Calculated properties

crystal & symmetry & case & functional & result & observed \\
\hline
CuBeBr$_{3}$ & Pmna & - & r2SCAN+rVV10 & volumetric mass density 4.21 g/cm3; energy relative to competing phases 25 meV atom⁻¹; cohesive energy (E$_{coh}$) 3.29 eV atom⁻¹ & - \\
CaBeF$_{4}$ & I4$_{1}$/amd & - & r2SCAN meta-GGA & magnetization M 0.00 μB/atom & - \\
KCu$_{2}$S$_{2}$ & I4/mmm & - & DFT (PBE) & ΔE$_{f}$ -0.57 eV atom⁻¹ & - \\
rutile GeO$_{2}$ & - & - & r2SCAN+rVV10 & computed E$_{gap}$ 2.57 eV & band gap 4.6 eV (rutile, single crystal, spectroscopic ellipsometry) \\
GaAlPSe & R$\bar{3}$m & - & HSE06 hybrid DFT & computed direct band gap 2.12 eV & - \\
NaCuO$_{2}$ & Cmcm & ion: Na, by: vacancy, directions: 1 & r2SCAN (on a learned potential's structures, which DFT didn't relax again where its forces were small, with any size correction from that potential's own relaxations) & E$_{m}$(V_Na) 0.01 eV & - \\
TlHf$_{3}$S$_{6}$ & P$\bar{6}$2m & - & r2SCAN meta-GGA & volumetric mass density 6.15 g/cm3; cohesive energy (E$_{coh}$) 5.51 eV atom⁻¹; total density of states (TDOS) at E$_{F}$ 0.31 per eV per atom & - \\
LaRhPb & P-62m & - & r2SCAN meta-GGA & magnetization M 0.00 μB/atom & - \\
Nb$_{4}$PtSiSb$_{2}$ & I4/mcm & - & r2SCAN meta-GGA & cell volume per atom 17.8 Å³ per atom & - \\
Li$_{5}$Pb$_{2}$Cl$_{13}$ & P$\bar{1}$ & - & r2SCAN+rVV10 & cell volume per atom 22.7 Å³ per atom & - \\
HoWO$_{4}$Cl & C2/m & - & r2SCAN meta-GGA & ΔE$_{f}$ -2.84 eV atom⁻¹ & - \\
PbNbS$_{2}$ & P$\bar{3}$m1 & - & r2SCAN meta-GGA & volumetric mass density 6.78 g/cm3; energy relative to competing phases 91 meV atom⁻¹; cohesive energy (E$_{coh}$) 4.75 eV atom⁻¹; total density of states (TDOS) at E$_{F}$ 0.39 per eV per atom & - \\
TlSbF8 & P-1 & - & r2SCAN+rVV10, averaged at 300 K & average effective mass of holes 10.63 m₀ & - \\
Re$_{2}$P & Pnma & - & r2SCAN meta-GGA & cell volume per atom 13.6 Å³ per atom & volume 13.62 Å³/atom (diffraction) \\
hcp Rh & P63/mmc & (10-12) surface & DFT (PBE) & work function 4.81 eV & Rh (Fm-3m): work function 5.03 eV (photoelectric) \\
otavite (CdCO$_{3}$) & - & - & HSE06 hybrid DFT & computed direct band gap 5.63 eV & - \\